| Compound | Symmetry | System | Functional | Remark | Result | experiment |
|---|---|---|---|---|---|---|
| bismuth telluride | - | bromine-for-tellurium substitution (site 2 of 3) in a sheet, 1-in-18 replacement | HSE06 | - | calculated widest gap near the Fermi level 1.446 eV; calculated gap between filled and empty levels 0.000 eV | - |
| monoclinic AlGa2Sc2N5 | C2/m, monoclinic | oxygen-for-nitrogen substitution (next to 4 Ga and 2 Sc), 1-in-15 replacement | PBEsol | - | calculated widest gap near the Fermi level 1.596 eV; calculated gap between filled and empty levels 0.000 eV | - |
| rhombohedral Ag3KRb2Sb2 | R-3m, rhombohedral | neutral potassium antisite on the silver site, 32-atom simulation cell | r2SCANh | - | calculated widest gap near the Fermi level 0.997 eV; calculated gap between filled and empty levels 0.997 eV | - |
| Mg2HgZnTe4 | Pm | I substituting for Te (next to 1 Hg, 1 Mg and 2 Zn), 1 in 16 | HSE06 | - | calculated widest gap near the Fermi level 1.409 eV; calculated gap between filled and empty levels 0.000 eV | - |
| 1T-HfS2 | P-3m1 | Au substituting for Hf, 1 in 9 | HSE06 | - | calculated widest gap near the Fermi level 0.961 eV; calculated gap between filled and empty levels 0.961 eV; net spin moment of the cell 1 μB; largest spin moment on one atom 0.205 μB | HfS2 (P-3m1): band gap 2.06 eV (an indirect gap, at 20 K, by optical transmittance and thermoreflectance, on a single crystal) |
| monoclinic Mo2Zn3O9 | P2_1/m, monoclinic | silver-for-zinc substitution (site 3 of 3), 1-in-6 replacement | HSE06 | - | calculated widest gap near the Fermi level 2.340 eV; calculated gap between filled and empty levels 2.326 eV; net spin moment of the cell 1 μB; largest spin moment on one atom 0.543 μB | - |
| Ga4Al2N5P | Cm | neutral Ga vacancy (site 3 of 4), 36-atom cell | r2SCAN0 | doubtful | calculated widest gap near the Fermi level 0.758 eV; net spin moment of the cell 0.500 μB; largest spin moment on one atom 0.587 μB | - |
| monoclinic Ga6InAs7 | Cm, monoclinic | tellurium-for-arsenic substitution (site 5 of 7), 1-in-21 replacement | TASK | - | calculated widest gap near the Fermi level 0.820 eV; calculated gap between filled and empty levels 0.000 eV | - |
| Cd3SeTe2 | C222 | As substituting for Te (site 2 of 3), 25% As | HSE06 | - | calculated widest gap near the Fermi level 1.024 eV; calculated gap between filled and empty levels 0.000 eV | - |
| Ga6Te4SeS | - | neutral sulfur antisite on the tellurium site (site 4 of 4) in a sheet, 60-atom simulation cell | HSE06 | - | calculated widest gap near the Fermi level 2.287 eV; calculated gap between filled and empty levels 2.287 eV | - |
| LuCuO3 | Pnma | F substituting for O (next to 2 Cu), 1 in 24 | HSE06 | - | calculated widest gap near the Fermi level 0.595 eV; calculated gap between filled and empty levels 0.275 eV; net spin moment of the cell 1 μB; largest spin moment on one atom 0.465 μB | - |
| WMo3S4Te4 | Pmm2 | neutral Te vacancy (next to 2 Mo and 1 W), 24-atom cell | HSE06 | - | calculated widest gap near the Fermi level 0.519 eV; calculated gap between filled and empty levels 0.519 eV | - |
| trigonal InSiTe3 | P-31m, trigonal | cadmium-for-indium substitution, 1-in-6 replacement | BEEF-vdW | - | calculated widest gap near the Fermi level 0.363 eV; calculated gap between filled and empty levels 0.000 eV | - |
| orthorhombic Cd4STe3 | Pmn2_1, orthorhombic | zinc-for-cadmium substitution (site 3 of 3), 1-in-16 replacement | r2SCAN+D3(BJ)-ATM | - | calculated widest gap near the Fermi level 1.262 eV; calculated gap between filled and empty levels 1.262 eV | - |
| orthorhombic AlGa4In2Sb7 | Imm2, orthorhombic | selenium-for-antimony substitution (next to 1 Ga and 3 In), 1-in-14 replacement | HSE06 | - | calculated widest gap near the Fermi level 0.420 eV; calculated gap between filled and empty levels 0.000 eV | - |
| rhombohedral CuSr2O2Cl | R-3m, rhombohedral | sulfur-for-oxygen substitution, 1-in-8 replacement | r2SCAN | - | calculated widest gap near the Fermi level 2.744 eV; calculated gap between filled and empty levels 2.744 eV | - |
| chalcopyrite CuGaSe2 | I-42d | W substituting for Ga, 1 in 8 | HSE06 | - | calculated widest gap near the Fermi level 0.606 eV; calculated gap between filled and empty levels 0.606 eV; net spin moment of the cell 1 μB; largest spin moment on one atom 0.734 μB | undoped CuGaSe2 (chalcopyrite, I-42d): band gap 1.73 eV (low temperature) |
| rhombohedral Al3Ga2PAs4 | R3m, rhombohedral | zinc-for-aluminum substitution (site 2 of 3), 1-in-21 replacement | PBEsol | - | calculated widest gap near the Fermi level 1.043 eV; calculated gap between filled and empty levels 0.000 eV | - |
| hexagonal Ga4SeS3 | P-6m2, hexagonal | silicon-for-gallium substitution (site 3 of 4), 1-in-32 replacement | r2SCAN+D3(BJ)-ATM | - | calculated widest gap near the Fermi level 1.504 eV; calculated gap between filled and empty levels 0.000 eV | - |
| tetragonal Cs2AsBr5 | I4mm, tetragonal | neutral bromine vacancy (site 1 of 2), 32-atom simulation cell | LDA | doubtful | calculated widest gap near the Fermi level 0.885 eV | - |
| LaH2I | P-3m1 | Y substituting for La, 5.56% Y | DD-r2SCANH | - | calculated widest gap near the Fermi level 3.612 eV; calculated gap between filled and empty levels 3.612 eV | - |
| trigonal Sn2Hf2S3Se5 | P3m1, trigonal | neutral selenium antisite on the tin site (next to 6 Se), 36-atom simulation cell | MVS | - | calculated widest gap near the Fermi level 1.165 eV; calculated gap between filled and empty levels 1.165 eV | - |
| half-Heusler TiPtGe | F-43m | Pb substituting for Ge, 1 in 8 | HSE06 | - | calculated widest gap near the Fermi level 1.504 eV; calculated gap between filled and empty levels 1.504 eV | - |
| tetragonal SnInAgTe4 | I-4, tetragonal | sulfur-for-tellurium substitution, 1-in-20 replacement | LDA | - | calculated widest gap near the Fermi level 0.467 eV; calculated gap between filled and empty levels 0.467 eV | - |